Simulation summary

TiVGa5 intermetallic (space group Pmc21, no. 26) (biaxial ε∥ = +2%, (010) plane) was studied in DFT (PBE), where its density of states within about 0.4 eV of the Fermi level equals 0.534 states/eV per atom, its energy relative to the unstrained cell equals 8.753 meV/atom and its mean in-plane stress, positive in tension equals 4.276 GPa.

Ga3AlN4 (space group P3m1) was studied in GFN1-xTB (tight binding), where its volume equals 12.8 Å³/atom.

Within MACE-MPA-0 (machine-learned potential), Co2Ni3Si10 (cobalt nickel silicide) (space group Immm, no. 71) (+2.4% uniaxial deformation along [010]) is found to have an energy relative to the unstrained cell of 2.590 meV/atom and a uniaxial stress, positive in tension of 2.646 GPa.

Within r2SCAN+rVV10, YPb2TaO6 (space group Amm2) (remark: without LO-TO splitting) is found to have a top optical phonon of 796 cm-1.

anatase-type SnO2 (space group I41/amd) was studied in MACE-MPA-0+D3(BJ) (machine-learned potential), where its energy relative to the P6222 structure equals -393.1 meV/atom.

PtAsCu6 (space group Fm-3m, no. 225) (in the PdPtCu6 lattice) was studied in WC, where its density of states at the Fermi level equals 0.378 states/eV per atom.

MnHI (space group P63/mmc, no. 194) was studied in MS2, where its largest spin moment on one atom equals 4.469 μB.

CuCo2P2I2 (space group F-43m, no. 216) was studied in MACE-MPA-0 (machine-learned potential), where its volume equals 21.1 Å³/atom.

Within DFT (PBE), ZrNbSi2 (space group Pmmm) (at 5 GPa) (remark: without LO-TO splitting) is found to have a top optical phonon of 399 cm-1.

Within PET-OMat-S+D3(BJ) (machine-learned potential), Bi2S2Se (space group P-3m1) (remark: doubtful: the cell is unstable against strain in DFT) is found to have an elastic constant C11 of 18.66 GPa, an elastic constant C12 of 26.82 GPa, an elastic constant C13 of 17.15 GPa, an elastic constant C33 of 42.50 GPa and an elastic constant C44 of -14.52 GPa.

Within PET-OMAD-S (machine-learned potential), NiHI (space group P63/mmc, no. 194) (-0.75% uniaxial deformation along [0001]) is found to have a volume of 16.8 Å³/atom.

SnGe (tin germanide) (space group P3m1, no. 156) was studied in r2SCAN meta-GGA, where its volume equals 28.9 Å³/atom.

Ru2Co2NiSi10 (ruthenium cobalt nickel silicide) (space group R3m, no. 160) (+3% (0001) biaxial strain, out-of-plane dimension fixed) was studied in r2SCAN meta-GGA, where its density of states within about 0.4 eV of the Fermi level equals 0.364 states/eV per atom, its energy relative to the unstrained cell equals 29.40 meV/atom and its mean in-plane stress, positive in tension equals 10.84 GPa.

Within r2SCAN meta-GGA, ScSbO4 (space group I-4, no. 82) is found to have a bulk modulus of 8 GPa.

Mn6PtNiN2 (space group P4/mmm) was studied in r2SCAN meta-GGA (remark: without LO-TO splitting), where its top optical phonon equals 727 cm-1.

PbHg4S5 (lead mercury sulfide) (space group Imm2, no. 44) (biaxial ε∥ = +2%, (100) plane) was studied in PET-OMat-S (machine-learned potential), where its volume equals 29.2 Å³/atom.

Within GFN1-xTB (tight binding), AlB5N6 (space group Cm, no. 8) (biaxial ε∥ = +1.6%, (001) plane) is found to have a mean electron mass of 1.71 m_e.

Within SevenNet-l3i5 (machine-learned potential), CdMgW2O8 (space group P2) is found to have a volume of 12.4 Å³/atom.

Ga4NSb3 (space group P-4m2, no. 115) was studied in DFT (PBEsol), where its density equals 5.855 g/cm³, its mean distance to the nearest neighbour equals 2.430 Å, its lattice constant a equals 4.040 Å, its lattice constant c equals 11.44 Å and its mean distance from the Ga site to its first shell of neighbours equals 2.451 Å.

TaNbCrC3 (tantalum niobium chromium carbide) (space group Imm2, no. 44) was studied in DFT (PBEsol), where its energy of formation equals -0.35 eV/atom.

Within AM05, Pd3Co3GeSi2 (space group P-6, no. 174) is found to have a net moment of 0.20 μB/atom.

Within DFT (PBE), GeSi3 (space group P-4m2, no. 115) (biaxial ε∥ = +2.4%, (100) plane) is found to have an energy relative to the unstrained cell of 13.86 meV/atom and a mean in-plane stress, positive in tension of 4.219 GPa.

Within PBE+D3(BJ), NbPt3S6Se2 (space group P2/m, no. 10) (biaxial ε∥ = -2%, (100) plane) is found to have a lattice constant a of 5.300 Å, a lattice constant b of 3.496 Å, a lattice constant c of 11.95 Å, a density of 7.718 g/cm³, a mean distance to the nearest neighbour of 2.423 Å and a shortest distance from Nb to its first shell of neighbours of 2.447 Å.

Within DFT (PBEsol), wurtzite cadmium telluride (2 GPa) is found to have a lattice constant a of 4.524 Å, a lattice constant c of 7.429 Å, a density of 6.055 g/cm³, a mean distance to the nearest neighbour of 2.775 Å, a shortest distance from Cd to its first shell of neighbours of 2.775 Å and a longest distance from Cd to its first shell of neighbours of 2.778 Å. As measured, CdTe (P63mc) at ambient pressure has a = 4.57, c = 7.47 Å. As measured, CdTe (wurtzite, P63mc) at ambient pressure has a density of 5.9 g/cm³ (300 K).